Simulation summary

According to DFT (PBEsol), TiWSi4 in F222, orthorhombic has a density of states at the Fermi level of 0.325 states/eV per atom. At the HSE06@PBE level, spinel MgRh2O4 (-3% uniaxial strain along [001], other dimensions held) (remark: doubtful: the step to a band edge, which was taken from another method's bands, may not hold here) shows a calculated energy gap of 2.91 eV. According to WC, TaVO5 in P2/m, monoclinic (remark: doubtful: it includes the strain energy of another functional's geometry) has a heat of formation of -2.47 eV atom⁻¹. According to GFN1-xTB (tight binding), GeC5 in P3m1 has a directionally averaged hole effective mass (harmonic mean) of 0.789 m0. According to PET-OMat-S (machine-learned potential), FeCo3 in P4/mmm (+1% biaxial strain in the (100) plane) has an average volume per atom of 11.2 Å^3/atom. According to PET-MAD-S 1.6 (machine-learned potential), antifluorite Li2Te has an average volume per atom of 22.8 Å^3/atom. Experiment gives it a volume of 22.93 Å³/atom (diffraction). At the hybrid DFT (HSE06) level, a 2D form of ordered W0.5Mo0.5O3 shows a calculated energy gap of 1.13 eV. At the PBEsol+D3(BJ) level, Mg2PCl in R3m, rhombohedral (remark: doubtful: the gap is so narrow that the bands may be inverted) shows a directionally averaged hole effective mass (harmonic mean) of 0.320 m0. At the DFT (PBEsol) level, CuCoOS in Cm, monoclinic shows a density of states N(E) averaged over approximately EF ± 0.4 eV of 0.791 states/eV per atom. According to DFT (LDA), CdHg3Se4 in P-43m (-1.5% biaxial strain in the (001) plane, other dimensions held) (remark: without LO-TO splitting) has a top zone-centre optical mode of 199 cm^-1. At the MACE-MPA-0 (machine-learned potential) level, Hg2NaAlAs2 in Ibam, orthorhombic (remark: without LO-TO splitting) shows a top zone-centre optical mode of 310 cm^-1. At the DFT (LDA) level, Pb2ZrSnO6 in P4mm, tetragonal (remark: doubtful: it includes the strain energy of another functional's geometry) shows a heat of formation of -2.13 eV atom⁻¹.